LDA run on AgHgSI [Pmma, #51], +2.4% equibiaxial strain in (001), other strain components zero finished: directionally averaged hole effective mass (harmonic mean) = 1.454 m_e
EAM (force field) run on Pd2Al [Pnma] (remark: doubtful: it relaxed to a cell whose proportions differ from the given one's by over 8%) finished: average volume per atom = 15.3 Å³ per atom
r2SCAN+rVV10 run on C4H4BI3N2 [P-1] finished: CBM effective mass = 3.24 m_e
r²SCAN run on InHgGaF6 [P312] finished: CBM effective mass = 0.57 m_e
SevenNet-l3i5+D3(BJ) (machine-learned potential) run on magnesium orthogermanate [P-3m1, #164] finished: compression modulus = 116 GPa; vs lab value: Mg2GeO4 (olivine, Pnma): bulk modulus 122.6 GPa (298 K)
MACE-MPA-0 (machine-learned potential) run on FeCo3Pd [Imm2, #44] finished: formation energy from the elements = 0.05 eV/atom
PET-OMat-S (machine-learned potential) run on LaCo2GeSb [P4/nmm] finished: compression modulus = 105 GPa
PET-OMAD-S (machine-learned potential) run on Ag2Cu4Al [Imm2, #44] finished: formation energy from the elements = 0.00 eV/atom
r2SCAN+D3(BJ) run on C6H8Cl4Hg2N2 [P-1] finished: compression modulus = 13 GPa
PBEsol run on UPtGa [P-62m, #189] finished: elastic tensor component C13 = 136.1 GPa, elastic tensor component C33 = 247.3 GPa, elastic tensor component C44 = 63.31 GPa, maximum spin magnetic moment on a single atom = 1.770 Bohr magnetons, Poisson's ratio (Voigt–Reuss–Hill average) = 0.343, longitudinal sound velocity vl (polycrystalline) = 3.832 km/s
HSE06 run on cubic YOH [F-43m, #216] (remark: doubtful: it includes the strain energy of another functional's geometry) finished: formation energy from the elements = -2.45 eV/atom
PBEsol run on Fe14CoIn [Cmmm, #65] finished: formation energy from the elements = 0.08 eV/atom
PET-OMat-S (machine-learned potential) run on Cu3Bi [Pmmn, #59] finished: average volume per atom = 16.4 Å³ per atom
PBEsol run on BaPrAlO4 [I4mm, #107] finished: formation energy from the elements = -3.13 eV/atom
r2SCAN+D3(BJ) run on VClBr3 [Pmn2_1, #31], pressure: 1 GPa finished: longest Cl–neighbour distance in the first coordination sphere = 2.135 Å, volumetric strain = -8.394 %
Stillinger-Weber (force field) run on 2H-silicon, -2.4% biaxial strain parallel to (11-20) finished: average volume per atom = 19.5 Å³ per atom; vs lab value: unstrained Si (Fd-3m): volume 20.02 Å³/atom (298 K, diffraction)